Computed values

rhombohedral HoInCl$_6$ [R$\bar{3}$, no. 148] | r²SCAN+rVV10 | ΔH$_f$ -2.03 eV atom⁻¹
monoclinic ThCO [C2/m, no. 12] | r²SCAN+D4 | ΔH$_f$ -2.21 eV atom⁻¹
trigonal Y$_2$O$_2$Se [P$\bar{3}$m1, no. 164] | r²SCAN | ΔH$_f$ -3.42 eV atom⁻¹
ScCuSn [F-43m] | B3LYP | ΔH$_f$ -0.58 eV atom⁻¹
trigonal Lu$_2$O$_2$S [P$\bar{3}$m1, no. 164] | r²SCAN | ΔH$_f$ -3.46 eV atom⁻¹
half-Heusler NbCoSb [F$\bar{4}$3m, no. 216] | GGA-PBEsol | ΔH$_f$ -0.26 eV atom⁻¹
trigonal Th$_3$RhIr$_2$Sn$_3$ [P3m1, no. 156] | r²SCAN | ΔH$_f$ -0.83 eV atom⁻¹
tetragonal Y$_2$Ru [I4/mcm, no. 140] | GGA-PBE | ΔH$_f$ -0.31 eV atom⁻¹
WMoO6 [P21] | r²SCAN+rVV10 | ΔH$_f$ -2.21 eV atom⁻¹
orthorhombic Ho$_2$Ni$_2$Al [Immm, no. 71] | r²SCAN | ΔH$_f$ -0.56 eV atom⁻¹
orthorhombic ZrPt [Cmcm, no. 63] | r²SCAN | ΔH$_f$ -1.21 eV atom⁻¹; vs experiment: formation enthalpy -190 kJ/mol
hexagonal BaAs$_4$O$_6$Te [P6/mmm, no. 191] | r²SCAN+rVV10 | ΔH$_f$ -1.54 eV atom⁻¹
orthorhombic ScNi [Pnma, no. 62], spin-restricted | r²SCAN | ΔH$_f$ -0.45 eV atom⁻¹; vs experiment: ScNi (Pm-3m): formation enthalpy -89.4 kJ/mol (powder, direct synthesis calorimetry)
1T-SiTe$_2$ | r²SCAN+rVV10 | ΔH$_f$ 0.04 eV atom⁻¹
LaOsIrP2 [P4/nmm] | r²SCAN | ΔH$_f$ -1.03 eV atom⁻¹
antiperovskite Tb$_3$TlC | r²SCAN | ΔH$_f$ -0.61 eV atom⁻¹